With DFT-PBE, we obtain for a (010) film of WGeSi (about 8 Å thick ({001} on the underlying tetragonal axes)) a lattice constant a of 4.648 Å, a lattice constant b of 4.654 Å, a mean distance to the nearest neighbour of 2.594 Å and a height between the outermost atoms of 7.200 Å.
With PBE+D3(BJ), we obtain for Hf2TaS5Se (space group P3m1) a lattice constant a of 3.527 Å and a lattice constant c of 17.45 Å.
With DFT-PBEsol, we obtain for Co substituting for Fe in FeNiAs4 (space group R-3m) (1 in every 4 substituted) a lattice constant a of 4.076 Å, a lattice constant c of 19.57 Å, a mean distance from the doped site to its 8 nearest neighbours of 2.471 Å and a change in volume per atom of 0.205 %.
Measurements on TaN (P-6m2) find a = 2.925, c = 2.876 Å (δ, WC type, N-deficient, TaN0.80-TaN0.90). Calculations on WC-type TaN with DFT-PBEsol yield a lattice constant a of 2.926 Å and a lattice constant c of 2.873 Å.
Calculations on a Ga substitutional in hexagonal diamond (C) (1 in every 72 substituted) with DFT-r2SCAN yield a lattice constant a of 2.524 Å, a lattice constant c of 4.209 Å, a mean distance from the doped site to its 4 nearest neighbours of 1.797 Å and a change in volume per atom of 2.639 %.
Calculations on C substituting for N in willemite-II Si3N4 (space group I-43d) (12.5% C substitution) with DFT-PBEsol yield a lattice constant a of 6.524 Å, a mean distance from the doped site to its 3 nearest neighbours of 1.821 Å and a change in volume per atom of 2.236 %.
Calculations on Sr substituting for K (site 4 of 4) in K6Cl5Br (space group P2/m) (1 in every 12 substituted) with DFT-PBE yield a lattice constant a of 7.968 Å, a lattice constant b of 4.607 Å, a lattice constant c of 11.22 Å, a mean distance from the doped site to its 6 nearest neighbours of 3.002 Å and a change in volume per atom of 2.917 %.
Calculations on Sn substituting for Ga (site 1 of 2) in In2GaN3 (space group P3m1) (1 in 6) with DFT-PBE yield a lattice constant a of 3.484 Å, a lattice constant c of 17.05 Å, a mean distance from the doped site to its 4 nearest neighbours of 2.161 Å and a change in volume per atom of 1.909 %.
Calculations on F substituting for O in CsAuO (space group I4/mmm) (8.33% F) with DFT-r2SCAN yield a lattice constant a of 10.29 Å, a lattice constant c of 6.185 Å, a mean distance from the doped site to its 2 nearest neighbours of 2.719 Å and a change in volume per atom of 1.014 %.
Measurements on Zr2CSn (P63/mmc) find a = 3.358 Å (powder) and a density of 7.16 g/cm³. With DFT-PBE, we obtain for Zr2CSn MAX phase a lattice constant a of 3.380 Å, a lattice constant c of 14.68 Å, a density of 7.159 g/cm³, a mean distance to the nearest neighbour of 2.515 Å and a shortest distance between two atoms of 2.315 Å.
Calculations on P substituting for Te (site 1 of 2) in Cd6S3SeTe2 (space group P3m1) (1 in every 6 substituted) with DFT-PBE yield a lattice constant a of 4.330 Å, a lattice constant c of 21.47 Å, a mean distance from the doped site to its 4 nearest neighbours of 2.507 Å and a change in volume per atom of -2.011 %.
With PBE+D3(BJ), we obtain for VSSe (space group P3m1) a lattice constant a of 3.212 Å and a lattice constant c of 23.92 Å.
Calculations on YScAs2 (space group P4/mmm) with DFT-PBEsol yield a lattice constant a of 3.961 Å, a lattice constant c of 5.594 Å, a density of 5.367 g/cm³, a mean distance to the nearest neighbour of 2.797 Å and a shortest distance between two atoms of 2.797 Å.
With DFT-PBEsol, we obtain for Si substituting for Sb in CdSbS2Br (space group C2/m) (16.7% Si substitution) a lattice constant a of 12.82 Å, a lattice constant b of 3.875 Å, a lattice constant c of 9.527 Å, a mean distance from the doped site to its 5 nearest neighbours of 2.496 Å and a change in volume per atom of -0.935 %.
Measurements on LiC (Immm) find a = 3.656, b = 4.834, c = 5.442 Å (single crystal, powder X-ray diffraction, on the paper's own axes) and a density of 1.31 g/cm³ (orthorhombic, X-ray). Calculations on LiC (space group Immm) with DFT-PBEsol yield a lattice constant a of 3.588 Å, a lattice constant b of 4.832 Å, a lattice constant c of 5.341 Å, a density of 1.360 g/cm³, a mean distance to the nearest neighbour of 1.727 Å and a shortest distance between two atoms of 1.258 Å.
Calculations on Pt5NiGe3Si (space group Amm2) with DFT-PBEsol yield a lattice constant a of 7.365 Å, a lattice constant b of 3.463 Å, a lattice constant c of 11.95 Å, a density of 13.96 g/cm³, a mean distance to the nearest neighbour of 2.466 Å and a shortest distance between two atoms of 2.409 Å.
Calculations on PtCo3 (space group Cmmm) with DFT-PBEsol yield a lattice constant a of 5.104 Å, a lattice constant b of 7.142 Å, a lattice constant c of 2.591 Å, a density of 13.08 g/cm³, a mean distance to the nearest neighbour of 2.548 Å and a mean distance from Co to its 12 nearest neighbours of 2.556 Å.
Calculations on I substituting for Se (site 1 of 3) in a sheet of HfSSe (1 in every 9 substituted) with DFT (LDA) yield a lattice constant a of 3.621 Å, a lattice constant b of 18.83 Å, a height between the outermost atoms of 3.515 Å, a mean distance from the doped site to its 3 nearest neighbours of 2.953 Å and a change in area per atom of -0.155 %.
Calculations on ordered InTe0.5S0.5 (space group Cm) with PBE+D3(BJ) yield a lattice constant a of 7.131 Å, a lattice constant b of 4.117 Å, a lattice constant c of 8.673 Å, a density of 5.278 g/cm³, a mean distance to the nearest neighbour of 2.700 Å and a mean distance from Te to its 3 nearest neighbours of 2.807 Å.
Calculations on O substituting for N (site 1 of 2) in CaCd2C3N6 (space group C2/m) (8.33% O substitution) with DFT-r2SCAN yield a lattice constant a of 6.243 Å, a lattice constant b of 10.99 Å, a lattice constant c of 5.384 Å, a mean distance from the doped site to its nearest neighbour of 1.218 Å and a change in volume per atom of 2.963 %.
Calculations on ordered ZnS0.5Se0.5 (space group P-4m2) with DFT-PBEsol yield a lattice constant a of 3.884 Å and a lattice constant c of 5.491 Å.
Calculations on Cd substituting for Sb (next to 6 Se) in GeSb2Se2Te2 (space group R3m) (1 in 8) with rev-vdW-DF2 yield a lattice constant a of 4.130 Å, a mean distance from the doped site to its 6 nearest neighbours of 2.874 Å and a change in volume per atom of -1.216 %.
With DFT-PBEsol, we obtain for Ta substituting for Ti in antiperovskite Ti3InC (8.33% Ta substitution) a lattice constant a of 4.208 Å, a mean distance from the doped site to its 2 nearest neighbours of 2.155 Å and a change in volume per atom of 0.602 %.
As measured, TlSe (I4/mcm) has a = 8.02, c = 7 Å and a density of 8.15 g/cm³ (tetragonal). Calculations on tetragonal TlSe (space group I4/mcm) with DFT-r2SCAN yield a lattice constant a of 8.146 Å, a lattice constant c of 7.084 Å, a density of 8.007 g/cm³, a mean distance to the nearest neighbour of 2.897 Å and a shortest distance between two atoms of 2.701 Å.
Calculations on Sn3S5Se (space group P3m1) with PBE+D3(BJ) yield a lattice constant a of 3.693 Å and a lattice constant c of 17.47 Å.
In the lab, RbZn4As3 (P4/mmm) shows a = 4.171, c = 10.355 Å (200 K, diffraction). Calculations on RbZn4As3 (space group P4/mmm) with DFT-PBE yield a lattice constant a of 4.218 Å and a lattice constant c of 10.49 Å.
Measurements on LiGaSe2 (I-42d) find a = 5.863, c = 10.732 Å (single crystal, 296 K, single-crystal X-ray diffraction). Calculations on LiGaSe2 (space group I-42d) with DFT-r2SCAN yield a lattice constant a of 5.870 Å and a lattice constant c of 10.84 Å.
With DFT-r2SCAN, we obtain for Hf4ZrTi2IrSi8 (space group Pm) a lattice constant a of 6.635 Å, a lattice constant b of 3.779 Å, a lattice constant c of 10.22 Å and a β of the conventional cell of 90.59 °.
With DFT-PBE, we obtain for Si substituting for In in InBP2 (space group P3m1) (25% Si substitution) a lattice constant a of 3.582 Å, a lattice constant c of 6.324 Å, a mean distance from the doped site to its 4 nearest neighbours of 2.315 Å and a change in volume per atom of -4.303 %.
With DFT-PBEsol, we obtain for Co substituting for Fe in Fe (space group R-3m) (under +4.5% of biaxial strain in the (111) plane, 3.12% Co) a lattice constant a of 4.115 Å, a lattice constant c of 2.375 Å, a mean distance from the doped site to its 8 nearest neighbours of 2.466 Å and a change in volume per atom of 0.180 %.
With DFT-PBE, we obtain for vanadium substituting for Zr in ordered Zr0.25Ti0.75N (space group Cmmm) (1 in every 4 substituted) a lattice constant a of 6.105 Å, a lattice constant b of 8.627 Å, a lattice constant c of 3.056 Å, a mean distance from the doped site to its 6 nearest neighbours of 2.153 Å and a change in volume per atom of -1.918 %.
Calculations on TiIrO4 (space group Cmmm) with DFT-PBEsol yield a lattice constant a of 6.403 Å, a lattice constant b of 6.442 Å, a lattice constant c of 3.058 Å, a density of 8.007 g/cm³, a mean distance to the nearest neighbour of 1.968 Å and a shortest distance between two atoms of 1.965 Å.